Simulation summary

Crystal	Symmetry	Case	expt.	Theory	Remark	Result
InTe	C2/m	-	InTe (Fm-3m): volume = 29.22 Å³/atom (diffraction)	rev-vdW-DF2	-	average volume per atom 35.4 Å^3/atom
Pb4Se3Te	P4mm, #99	-	-	DFT (LDA)	doubtful: it includes the strain energy of another functional's geometry	heat of formation -0.44 eV per atom
ZnIrF6	R-3	-	-	DFT (r2SCAN)	-	heat of formation -2.01 eV per atom
C7Si4Ti3	R3m, #160	+2.4% biaxial strain parallel to (0001), zero out-of-plane strain	-	hybrid DFT (HSE06)	-	theoretical band gap 1.57 eV
Ta5C4N	R-3m	-	-	DFT (r2SCAN)	doubtful: two programs disagree under PBEsol	lattice parameter c 38.62 angstrom
MgPbS2	Pmmn, #59	-	-	DFT-PBEsol	without LO-TO splitting	highest-frequency Γ mode without LO–TO splitting 418 cm⁻¹
Mn2Ir3Ge	P63/mmc	-	-	PET-OMat-S (machine-learned potential)	not the ground state; without LO-TO splitting	highest-frequency Γ mode without LO–TO splitting 323 cm⁻¹
GaBAs2	R3m	-	-	hybrid DFT (HSE06)	doubtful: it includes the strain energy of another functional's geometry	heat of formation -0.07 eV per atom
Cd4MgS5	I-4m2, #119	-	-	DFT (r2SCAN)	-	elastic Debye temperature θD 235.8 K
AlAsIn3N3	Pm, #6	(100)-plane biaxial strain: -1.2%	-	DFT (LDA)	-	average volume per atom 16.2 Å^3/atom
Al2Co4GeSi3	Cm, #8	pressurized to 15 GPa	-	DFT-PBEsol	-	average volume per atom 11.5 Å^3/atom
In6O12W	R-3, #148	+2.4% strain applied along the [0001] axis	-	DFT-PBEsol	-	average electron effective mass 0.23 mₑ
Bi2Te3	R-3c, #167	-	Bi2Te3 (R-3m): hole mass = 0.21 m_e (300 K)	DFT-PBEsol	-	hole eff. mass (directional harmonic avg.) 0.708 mₑ
C2Cr3	Cmcm, #63	+1.2% strain applied along the [010] axis	-	DFT-PBEsol	-	electronic density of states near the Fermi level (within about 0.2 eV) 0.705 states/eV per atom; E(ε) − E(0) 1.511 meV per atom; σ (uniaxial, tension positive) 4.872 GPa
Fe9Hf2Sc	R-3m, #166	-4.5% strain applied along the [0001] axis	-	DFT (r2SCAN)	-	total magnetic moment per atom 1.47 μ_B/atom
N	Immm	at 4.5 GPa	N2 (solid) at ambient pressure: refractive index = 1.22 (4 K)	HSE06+BSE	-	lowest direct exciton binding energy 4.811 eV; energy of the lowest optically active exciton 7.410 eV; onset of the high-absorption region (α ≥ 10/μm) 7.283 eV; optical reflectivity at a wavelength of 589 nm 4.647 %; n(589 nm) 1.550
InLiNbRh	F-43m, #216	lattice fixed to that of LiNbRhAl	-	hybrid DFT (HSE06)	-	Poisson's ratio (Hill) 0.312; vL (polycrystal) 6.237 km s⁻¹; shear sound speed (polycrystalline) 3.260 km s⁻¹; elastic Debye temperature θD 448.8 K
Co3Mo2	R-3m, #166	-	-	PET-OMat-S (machine-learned potential)	-	average volume per atom 12.9 Å^3/atom
Ga3O14SbSi2Sr3	P321, #150	-	-	r2SCAN0	-	theoretical direct gap Eg,dir 6.707 eV; median optical transition energy E_med 13.89 eV
Nb2Co3Cu	R-3m	+1% biaxial strain in the (10-10) plane	-	DFT (r2SCAN)	-	average volume per atom 12.8 Å^3/atom
CoCuGa8Rh6	I4/mmm, #139	-	-	DFT (r2SCAN)	-	total magnetic moment per atom 0.08 μ_B/atom
CdHgS4Zn2	I-42m, #121	-	-	DFT-PBEsol	-	hole eff. mass (directional harmonic avg.) 0.251 mₑ
Cu2MoSe4	Ama2, #40	-	-	rev-vdW-DF2	-	electronic density of states near the Fermi level (within about 0.4 eV) 0.514 states/eV per atom; relative energy E_rel (reference: I-42m ordering) 176.2 meV per atom
Au8Pd	I4/mmm, #139	-	-	DFT-PBEsol	-	heat of formation -0.04 eV per atom